First-principles data

* Sr3ZnNb2O9 [P-3m1]: r2SCAN density ρ 5.62 g/cm³, decomposition energy ΔEd (compound minus competing phases) -6 meV per atom, atomisation energy per atom 6.00 eV/atom; vs measured: density = 5.667 g/cm³ (1:2 ordered hexagonal perovskite, theoretical density from lattice parameters)
* BiCu3Se4 [I-42m]: HSE06 magnetization M 0.00 μ_B/atom
* defect chalcopyrite ZnGa2Te4 [I-4]: HSE06 theoretical smallest valence-to-conduction band separation at the same k-point 1.93 eV, theoretical band gap with SOC 1.58 eV, density ρ 5.48 g/cm³, decomposition energy ΔEd (compound minus competing phases) -16 meV per atom; vs measured: band gap = 1.35 eV (defect chalcopyrite, 298 K), band gap = 1.35 eV (defect chalcopyrite, 298 K, structure uncertain), density = 5.67 g/cm³ (defect chalcopyrite, structure type marked uncertain)
* KBrO3 [R3m]: r2SCAN density ρ 3.28 g/cm³, decomposition energy ΔEd (compound minus competing phases) 145 meV per atom, atomisation energy per atom 2.81 eV/atom; vs measured: density = 3.24 g/cm³
* BaGeSe4Zn(110) slab [Ama2]: r2SCAN γ_surf 0.30 J/m^2
* Ti2NbSn [P42/mmc]: r2SCAN (remark: the magnetic order is undecided) maximum magnetic moment on an individual atom 0.61 μ_B, μ_0M_s 0.28 T, unsigned degree of spin polarisation at EF 21 %, lowest energy among non-FM spin configurations, referenced to FM 0.0 meV per magnetic atom
* Cu2Te4Tl2Zr [C222]: AMSET without the carriers' screening of phonons (r2SCAN's bands fitted to HSE06's, with spin-orbit coupling) AMSET electron drift mobility at T = 900 K 7 cm² V⁻¹ s⁻¹, maximum n-type power factor at 900 K (AMSET) 6.4 μW/(cm K²), Seebeck coefficient calculated with AMSET at 900 K and an electron concentration of 10¹⁹ cm⁻³ -414 uV/K, maximum n-type thermoelectric figure of merit at 900 K for an assumed κL 0.43, electron drift mobility along the second-best axis at T = 900 K from AMSET 6 cm² V⁻¹ s⁻¹, inverse electron lifetime due to polar phonons in the impurity-free crystal at 900 K 394.5 per ps
* Ag2GaInSe2Te2 [C2]: r2SCAN+rVV10, from the elastic constants vL (polycrystal) 3.43 km s⁻¹, vt (polycrystal) 1.56 km s⁻¹, ΘD (elastic) 169 K
* barium monoferrite [P63]: r2SCAN maximum magnetic moment on an individual atom 3.50 μ_B, μ_0M_s 0.00 T, lowest energy among non-FM spin configurations, referenced to FM -443 meV per magnetic atom; vs measured: BaFe2O4 (gamma, stuffed tridymite, orthorhombic Cmc2_1, Cmc21): ordered moment = 3.74 μB (for Fe, 300 K, neutron powder diffraction)
* Bi4S2Se [R-3m]: r2SCAN+rVV10 volume 29.1 Å³/atom
* In2Te2S [Imm2]: r2SCAN volume 34.1 Å³/atom
* Er4GaTe3 [Cmmm]: r2SCAN+rVV10 density ρ 8.45 g/cm³, decomposition energy ΔEd (compound minus competing phases) 13 meV per atom, total density of states (TDOS) at EF 0.30 per eV per atom
* ordered In0.5Al0.5Te(110) slab [I4/mcm]: r2SCAN valence band maximum below the vacuum level 4.64 eV
* hexagonal FeGe [P6/mmm]: r2SCAN (remark: the magnetic order is undecided) maximum magnetic moment on an individual atom 2.34 μ_B, μ_0M_s 0.00 T, unsigned degree of spin polarisation at EF 0.00 %, lowest energy among non-FM spin configurations, referenced to FM -1 meV per magnetic atom; vs measured: ordered moment = 1.7 μB (for Fe, roughly); FeGe (cubic B20, P213): saturation moment per atom = 0.5 μB
* MgRh2Ge2O8 [Imm2], temperature: 300, grain: 20: Boltzmann equation in PET-OMat, on a structure that the potential relaxed and DFT didn't coherence fraction κC/κL at 300 K (MLIP, BTE) 1.09 %, Γ_4ph/Γ_total of heat-carrying modes (300 K, BTE, ML potential) 2.3 %, Λ50 at 300 K (phonon BTE, MLIP) 149.7 nm, MLIP lattice thermal conductivity in the a direction at 300 K from the phonon BTE 24.56 W/mK, b-axis lattice thermal conductivity at 300 K (machine-learned interatomic potential, phonon BTE) 20.93 W/mK, phonon thermal conductivity along the c axis at 300 K from the BTE with an ML potential 23.40 W/mK
* As2Se2S [C2/m]: HSE06+D3 ΔHf -0.11 eV/atom
* Lu2MnS4 thiospinel: r2SCAN magnetization M 0.00 μ_B/atom
* As2BaGa2 [P21/c]: HSE06 theoretical smallest valence-to-conduction band separation at the same k-point 1.86 eV, theoretical band gap with SOC 1.73 eV
* Cs2PdCl6 [Fm-3m]: r2SCAN+rVV10 bulk modulus 16 GPa
* Ba2CuO2Cl [R-3m], (10-14) surface: r2SCAN γ_surf 0.42 J/m^2
* pyrochlore neodymium hafnate: r2SCAN ΔHf -3.80 eV/atom
* ordered Sc0.25Al0.75N [Cm]: r2SCAN density ρ 3.33 g/cm³, decomposition energy ΔEd (compound minus competing phases) 157 meV per atom, atomisation energy per atom 5.86 eV/atom
* Lu2PbTe4 [P2/m]: r2SCAN's bands fitted to HSE06's (with spin-orbit coupling) energy gap Eg of the band structure used, at the HSE06+SOC level 1.17 eV
* HfZrIr2 [Cmcm]: r2SCAN magnetization M 0.00 μ_B/atom